Compound & Space group & Method & Remark & Result & observed \\
\hline
thenardite-type Cd$_{2}$SiO$_{4}$ & - & revPBE & - & elastic constant C33 231 GPa; elastic constant C44 22.5 GPa; elastic constant C66 31.1 GPa & - \\
half-Heusler BiPdEr & - & r²SCANh & - & bulk modulus 93 GPa & - \\
α-BeO & - & SCAN & - & calculated least direct gap 8.59 eV & band gap = 10.4 eV \\
perovskite MnTbO$_{3}$ & - & HSE06+D3 & the highest polar mode's & TO phonon at Γ 613 cm⁻¹ & - \\
wolframite-type WMgO$_{4}$ & P2/c & PBE+U & - & bulk modulus 134 GPa & bulk modulus = 160 GPa (wolframite, powder, high-pressure x-ray diffraction) \\
hcp Er & - & AM05 & - & lattice constant a 3.526 Å; lattice constant c 5.477 Å & a = 3.54, c = 5.6 Å (hcp (A3)) \\
chalcopyrite ZnGeP$_{2}$ & I$\bar{4}$2d & r²SCAN+D4 & the highest of several in any direction & LO phonon at Γ 407 cm⁻¹ & - \\
Ba3Tb2P4S16 & Pbcn & r²SCAN0 & 4f levels left out & calculated band gap 4.37 eV & - \\
ZrIr & Pm-3m & r²SCAN & - & cohesive energy 7.25 eV per atom & - \\
T′-Nd$_2$CuO$_4$ & - & PBEsol+U & on the crystal relaxed again in that, with a U of 7 eV on Cu & static dielectric constant 19.1 & static permittivity = 19.3 (single crystal, in the basal plane, 300 K, infrared reflectance) \\
tetragonal Mn$_{2}$Sb & - & PBE & - & spin moment of Mn 3.36 μB & ordered moment = 2.13 μB (Cu2Sb type, for Mn, M(I) site) \\
B1 LiCl & - & HSE06 & - & calculated band gap 7.76 eV & band gap = 9.4 eV (rock salt, mostly low-temperature values) \\
EuSe2 & I4/mcm & PBE & - & lattice constant c 7.717 Å & a = 6.396, c = 7.859 Å (tetragonal, single crystal, 273 K, single-crystal X-ray diffraction) \\
magnetoplumbite-type Fe$_{12}$SrO$_{19}$ & - & r²SCAN0 & - & calculated least direct gap 4.48 eV & smallest direct gap = 1.7 eV \\
lillianite Bi$_{2}$Pb$_{3}$S$_{6}$ & - & HSE06+D3 & - & calculated least direct gap 1.10 eV & - \\
zircon-type VDyO$_{4}$ & - & r²SCAN+D3 & - & lattice constant a 7.099 Å; lattice constant c 6.257 Å & a = 7.135, c = 6.288 Å (diffraction) \\